First-principles data

The (010) surface of MgZnO2 (C2/m) (4.5 Å film) was studied in HSE06 (remark: doubtful: the step to a band edge, which was taken from another method's bands, may not hold here), where its theoretical E_gap equals 1.6 eV. In experiments on Mg0.5Zn0.5O (alloy), the band gap is 4.5 eV (film).
The (11-20) surface of GaAlAs2 (P3m1) (8.1 Å film) was studied in PBEsol, where its theoretical E_gap equals 1.6 eV.
Within HSE06, trigonal SiGe₅C₆ (P31m, no. 157) is found to have a theoretical E_gap of 1.3 eV.
Within PBE0, cubic Cs₃TeH (Pm3̄m, no. 221) is found to have a theoretical E_gap of 3.9 eV.
The (100) surface of In2O3 (C2/m) (12.9 Å film) was studied in r2SCAN+D3(BJ), where its theoretical E_gap equals 1.4 eV. Experimentally, bulk In2O3 (cubic, Ia-3) has a band gap of 2.6 eV (indirect, forbidden).
Within HSE06@PBE, the (010) surface of HfO2 (Pca21) (10.1 Å film) is found to have a theoretical E_gap of 5.2 eV. Measurements on bulk HfO2 (phase not stated) find a band gap of 5.8 eV (approximate).
The (112̄0) facet of trigonal AgIn (P3m1, no. 156) (4.7 Å film) was studied in PBEsol, where its theoretical E_gap equals 0.0 eV.
Within HSE06@PBE, the (112̄0) facet of trigonal Mg₃SSeTe (P3m1, no. 156) (8.5 Å film) is found to have a theoretical E_gap of 3.1 eV.
A (110) thin film of indium(III) phosphide (InP) (about 10 Å thick) was studied in WC, where its theoretical E_gap equals 0.0 eV.
The (101̄0) facet of 2H-GaCuO₂ (10.5 Å film) was studied in r2SCAN+D3(BJ)-ATM, where its theoretical E_gap equals 1.0 eV. When bulk GaCuO2 (phase not stated) is measured, the optical gap is 3.6 eV (direct absorption edge, at F and L points).
A 2D sheet of monoclinic Sn₃SSe₅ (Cm, no. 8) (4 layers) was studied in r2SCAN+rVV10, where its theoretical E_gap equals 1.0 eV. When bulk Sn3SSe5 (alloy, P-3m1) is measured, the optical gap is 1.41 eV (300 K, piezoreflectance).
orthorhombic Be₂ZnCdSe₃Te (Pmm2, no. 25) was studied in PBE, where its theoretical E_gap equals 1.0 eV.